Compound & Symmetry & System & measured & Method & Result \\
\hline
cubic perovskite yttrium orthoaluminate & - & - & YAlO3 (Pnma): longitudinal speed of sound = 8.13 km/s (at room temperature, from the elastic moduli and density); YAlO3 (perovskite structure, Pnma): transverse speed of sound = 4.57 km/s (polycrystal) & GGA-PBE & Poisson's ratio (Hill average) 0.221; longitudinal speed of sound in a polycrystal 8.479 km/s; transverse speed of sound in a polycrystal 5.073 km/s; elastic Debye temperature 769.7 K \\
rhombohedral AsMn2SbO6 & R3m & -3% biaxial strain in the (0001) plane & - & GGA-PBE & strain normal to the (0001) plane 2.365 % \\
rhombohedral lead hafnate & R3m & +2% biaxial strain in the (0001) plane & - & GGA-PBE & energy relative to the unstrained cell 9.394 meV/atom; mean in-plane stress, positive in tension 5.278 GPa \\
Zr2CN & R-3m & -0.75% biaxial strain in the (0001) plane & - & GGA-PBE & theoretical band gap 0.00 eV \\
cubic SrRuO3 & Pm-3m & - & SrRuO3 (orthorhombic perovskite, Pnma): bulk modulus = 192 GPa (powder, 300 K, high-pressure XRD equation of state) & GGA-PBEsol & bulk modulus 182 GPa \\
InBNSb & Cm & - & - & PET-MAD-S 1.6 (machine-learned potential) & volume 19.8 Å³ per atom \\
hexagonal zirconium nitride & P63/mmc & - & ZrN (Fm-3m): volume = 11.99 Å³/atom (diffraction) & PW91 & volume 12.2 Å³ per atom \\
cubic Ca3SbN & Pm-3m & +1% uniaxial strain along [110] & - & GGA-PBEsol & lowest optical phonon at the zone centre (negative if imaginary) 102.7 cm⁻¹ \\